When TiTaNbC$_3$ [No. 107] ((001) biaxial strain, ε = -0.8%) is calculated with r²SCAN, the volume is 10.8 Å³ per atom.

We ran r²SCAN on CsCl-type TlBr [No. 221] (remark: without LO-TO splitting) and found that its highest zone-center phonon is 33 cm⁻¹. Measurements on it find a zone-centre TO phonon of 43 cm⁻¹ (table mostly at 300 K).

We ran PBEsol on SnGe$_3$S$_2$Se$_2$ [No. 6] and found that its hole mass (harmonic mean over directions) is 0.372 m_e.

When Ga$_7$P$_4$As$_3$ [No. 146] is calculated with PBEsol, the bulk modulus is 78 GPa.

We ran PBEsol on Ba$_2$Mn$_2$Sb$_2$O [No. 194] (remark: not the ground state) and found that its magnetic moment is 1.37 μB per atom.

When MgCdZnS$_3$ [No. 156] is calculated with PBE, the hole mass (harmonic mean over directions) is 0.468 m_e.

When Ge$_6$Si$_5$C [No. 156] is calculated with PET-MAD-S 1.6 (machine-learned potential), the volume is 19.7 Å³ per atom.

When Fe$_3$Co [No. 65] ([010] axis strained uniaxially by +1.5%) is calculated with MEAM (force field), the energy relative to the unstrained cell is 1.740 meV/atom and the uniaxial stress, positive in tension is 3.228 GPa.

When CdI2-type MgCl$_2$ ((0001)-plane biaxial strain: +1.5%, cell clamped out of plane) is calculated with r²SCAN+D3(BJ), the hole mass (harmonic mean over directions) is 1.388 m_e, the energy relative to the unstrained cell is 2.894 meV/atom and the mean in-plane stress, positive in tension is 1.358 GPa.

We ran r²SCAN on ordered In$_{0.5}$Al$_{0.5}$N [No. 156] and found that its formation energy is -0.73 eV per atom.

We ran rev-vdW-DF2 on PtVSe₂Te₂ [P2/m, #10] (at the lattice parameters of WPtSe₂Te₂) and found that its density of states within about 0.2 eV of the Fermi level is 0.534 states/eV per atom, its spin polarisation near the Fermi level is 40.01 % and its largest spin moment on one atom is 1.499 μB.

When LaAlO3 [Imma] (+2.4% biaxial strain in the (001) plane) is calculated with MACE-MPA-0+D3(BJ) (machine-learned potential), the volume is 11.3 Å³ per atom. In experiments on unstrained LaAlO3 (Pm-3m), the volume is 11.11 Å³/atom (diffraction).

We ran r²SCAN on Si$_5$C$_3$ [No. 6] and found that its shortest distance from Si to its first shell of neighbours is 1.845 Å and its longest distance from Si to its first shell of neighbours is 2.043 Å.

When ordered Ga$_{0.75}$Al$_{0.25}$P [No. 38] (pressure: 4.5 GPa) is calculated with HSE06@PBE, the calculated smallest direct gap is 2.201 eV.

We ran PBE on SiGe [Cm] (+1.6% biaxial strain in the (010) plane) and found that its volume is 22.7 Å³ per atom.

We ran rSCAN on RuMo [No. 156] and found that its density of states within about 0.2 eV of the Fermi level is 0.836 states/eV per atom.

We ran PBE on Li$_2$NbSbO$_6$ [No. 146] (R3-ordered, unlike-pair fraction 54%) and found that its calculated band gap is 3.23 eV.

When ZrTi3O8 [Cm] (at 5 GPa) is calculated with PBEsol (remark: doubtful), the hole mass (harmonic mean over directions) is 3.247 m_e.

We ran r²SCAN on Cu$_2$CoInF$_7$ [No. 74] and found that its magnetic moment is 0.27 μB per atom.

We ran PET-OMAD-S (machine-learned potential) on In$_3$PAs$_2$ [No. 156] and found that its volume is 27.3 Å³ per atom.

When PtCo2Ge6 [Immm] is calculated with PBEsol, the formation energy is -0.27 eV per atom.

We ran MACE-MPA-0+D3(BJ) (machine-learned potential) on AlGaO3 [R3c] (+1% uniaxial strain along [0001]) and found that its volume is 9.2 Å³ per atom.

We ran GFN1-xTB (tight binding) on wurtzite GaP ((0001)-plane biaxial strain: +1.5%, cell clamped out of plane) and found that its energy relative to the unstrained cell is 5.211 meV/atom and its mean in-plane stress, positive in tension is 2.384 GPa.

When IrCo$_2$Ni [No. 166] (lattice parameters set to FeCo$_2$Ni values) is calculated with PBE, the mean distance to the nearest neighbour is 2.454 Å and the mean distance from the Ir site to its 12 nearest neighbours is 2.539 Å.

We ran PBEsol on CaMg$_4$Sc [No. 187] and found that its density is 2.010 g/cm³, its mean distance to the nearest neighbour is 3.102 Å, its lattice constant a is 6.003 Å, its lattice constant c is 9.646 Å and its mean distance from the Sc site to its 16 nearest neighbours is 3.526 Å.

When CuHgSBr [No. 51] ((100)-plane biaxial strain: +3%, cell clamped out of plane) is calculated with LDA, the energy relative to the unstrained cell is 14.70 meV/atom and the mean in-plane stress, positive in tension is 3.304 GPa.

When ZrS [No. 194] is calculated with PBEsol, the formation energy is -1.76 eV per atom.

We ran r²SCAN on Mg3Y2Sb4 [P-43m] and found that its hole mass (harmonic mean over directions) is 0.402 m_e.

We ran revTPSS on SrCaSTe [No. 160] and found that its hole mass (harmonic mean over directions) is 0.422 m_e.

When PtNi$_2$Si$_6$ [No. 164] is calculated with SevenNet-0 (machine-learned potential), the lowest optical phonon at the zone centre (negative if imaginary) is 30.42 cm⁻¹.

We ran PBEsol on ordered Ta$_{0.5}$Nb$_{0.5}$O$_2$ [No. 47] (pressure: 9 GPa) and found that its density of states within about 0.4 eV of the Fermi level is 0.411 states/eV per atom.

When Cu3O2Se [P-6m2] (at 5 GPa) is calculated with r²SCAN+rVV10, the density of states within about 0.4 eV of the Fermi level is 0.486 states/eV per atom.